Calculated properties

Al2Se2ClBr (Cm) by rVV10 -> computed lowest direct bandgap 3.048 eV
monoclinic Ni-Cu-Ag compound NiCuAg₃ (#8), external pressure of 16 GPa by MACE-MPA-0 (machine-learned potential) -> wavenumber of the lowest-lying optical phonon at the Brillouin zone centre (negative if imaginary) 120.3 cm^-1
monoclinic Mg₂ZrTaN₄ (magnesium zirconium tantalum nitride) (#10) by vdW-DF-cx -> density of states within about 0.2 eV of the Fermi energy 0.205 states/eV per atom
monoclinic Rb₄AuI₂Cl (#10) by DFT (r2SCAN) -> ρ 3.852 g cm⁻³, avg. NN distance r_NN 3.478 Å, lattice parameter along the a axis 8.683 Å, lattice constant b 5.008 Å, length of lattice vector c 8.702 Å, conventional unit-cell parameter β 109.4 deg
trigonal LaAuZnSb₂ (lanthanum gold zinc antimonide) (#156) by LDA (VWN) -> computed band-gap energy 0.0 eV
cubic Pd-Ag compound PdAg₇ (#225) by DFT (r2SCAN) -> wavenumber of the lowest-lying optical phonon at the Brillouin zone centre (negative if imaginary) 72.73 cm^-1
tetragonal Rb₂NbSeBrCl₄ (#107) by DFT (PBEsol) -> ΔE_f -1.5 eV per atom
tetragonal Ba₄BiTe₂Br (#139) by GAM (remark: doubtful) -> orientationally averaged electronic relative permittivity ε_r,∞ 6.997, mean long-wavelength refractive index 2.645
hexagonal Co₃Si (cobalt silicide) (#194), uniaxial strain ∥ [0001]: +2.4% by hybrid DFT (HSE06) -> computed band-gap energy 0.0 eV; vs experimental value: unstrained Co3Si (phase not stated): band gap 0 eV (metallic, no gap)
wurtzite InAs (P63mc) by r2SCAN+D3(BJ)-ATM+SOC (remark: doubtful: the gap is so narrow that the bands may be crossed or inverted) -> computed band-gap energy 0.1 eV; vs experimental value: InAs (wurtzite, P63mc): band gap 0.44 eV (nanostructure, 300 K, polarized photocurrent spectroscopy)
monoclinic Sc₄Te₅Se (#5) by DFT (r2SCAN) -> hole conductivity effective mass (directional harmonic mean) 0.221 m₀, ΔE_mix vs. R-3c Sc₂Se₃ and R-3c Sc₂Te₃ 14.07 meV per atom
monoclinic YSc₄InN₆ (yttrium scandium indium nitride) (#6) by hybrid DFT (HSE06) -> highest Γ-point phonon frequency of the simulation cell 661.6 cm^-1, ΔE_mix vs. P2/m Sc₅InN₆ and P2/m Y₅InN₆ 27.08 meV per atom
trigonal CsScS₂O₈ (#164), at the lattice parameters of RbScS₂O₈ by PBE0-1/3+SOC -> computed band-gap energy 8.0 eV
tetragonal Hf-Ti-Zr-Pd compound HfTiZrPd (#99) by DFT (r2SCAN) -> ρ 9.286 g cm⁻³, avg. NN distance r_NN 2.835 Å, lattice parameter along the a axis 3.215 Å, length of lattice vector c 7.337 Å, average nearest-neighbor distance at the 14-coordinate Zr site 3.185 Å
Fe7Al2 (P-3m1) by DFT (LDA) (remark: doubtful: it includes the strain energy of another functional's geometry) -> ΔE_f -0.2 eV per atom
hexagonal FeGe (P6/mmm), -3.6% uniaxial strain along [1-100], other dimensions held by DFT (PBEsol) (remark: without LO-TO splitting) -> ω_max(Γ) 381 cm^-1; vs experimental value: unstrained FeGe (cubic B20, P213): highest zone-centre phonon 290 cm⁻¹ (single crystal, far-infrared reflectivity)
hexagonal CsSnCO₃F (#187) by hybrid DFT (HSE06) -> computed lowest direct bandgap 3.914 eV
hexagonal ZrSe₂ (zirconium selenide) (#186) by r2SCAN+rVV10 -> ρ 5.302 g cm⁻³, avg. NN distance r_NN 2.692 Å, lattice parameter along the a axis 3.790 Å, length of lattice vector c 12.55 Å, average nearest-neighbor distance at the 6-coordinate Zr site 2.692 Å; vs experimental value: ZrSe2 (P-3m1): density 5.47 g/cm³
hexagonal W₂RhC (tungsten rhodium carbide) (#194) by DFT (PBEsol) -> compression modulus 312 GPa
rhombohedral InGa₂Al₂N₅ (indium gallium aluminum nitride) (#160) by DFT (PBEsol) -> wavenumber of the lowest-lying optical phonon at the Brillouin zone centre (negative if imaginary) 71.34 cm^-1
Sc2RuCo (Fm-3m) by DFT (PBEsol) -> elastic tensor component C44 56.82 GPa, VRH Poisson's ratio 0.302, longitudinal acoustic velocity (polycrystalline average) 5.848 km/s, v_t (polycrystal) 3.114 km/s, Debye characteristic temperature from elastic data 417.8 K
Y2Sc2AlN5 (R-3m) by r2SCAN+rVV10 -> ΔE_f -1.9 eV per atom
NaBeSb (P63/mmc) by DFT (r2SCAN) -> lattice parameter along the a axis 4.159 Å, length of lattice vector c 9.271 Å, ρ 3.676 g cm⁻³, avg. NN distance r_NN 2.713 Å; vs experimental value: a = 4.144, c = 9.32 Å (diffraction), density 3.71 g/cm³ (Ni2In type, directly measured density)
monoclinic MgAg₂SnSSe₃ (#8) by hybrid DFT (HSE06) -> computed lowest direct bandgap 1.154 eV, hole conductivity effective mass (directional harmonic mean) 0.384 m₀
B2 KH, biaxially strained by -1.2% in the (001) plane by DFT (PBEsol) (remark: without LO-TO splitting) -> ω_max(Γ) 450 cm^-1
triclinic Mo₄Se₅STe₂ (#1) by HSE06+D3(BJ) -> ΔE_f -0.7 eV per atom
orthorhombic Ag₂GeS₃ (#36) by hybrid DFT (HSE06) -> computed band-gap energy 1.7 eV; vs experimental value: band gap 1.98 eV (optical absorption edge)
tetragonal LiKSO₄ (#82) by DFT (PBEsol) (remark: without LO-TO splitting) -> ω_max(Γ) 1102 cm^-1
rhombohedral Ga₄Al₂BAs₇ (#160) by DFT (PBEsol) -> compression modulus 75 GPa
cubic NiAlAs (nickel aluminum arsenide) (#216) by DFT (r2SCAN) -> ΔE_f -0.5 eV per atom
hexagonal ZrVB₄ (zirconium vanadium boride) (#191), superlattice with a 1 + 1 repeat by LDA (VWN) -> density of states within about 0.4 eV of the Fermi energy 0.333 states/eV per atom
monoclinic Cs₂ScAlTe₄ (cesium scandium aluminum telluride) (#5), biaxially strained by +1% in the (001) plane by DFT (LDA) -> atomic volume 39 Å³/atom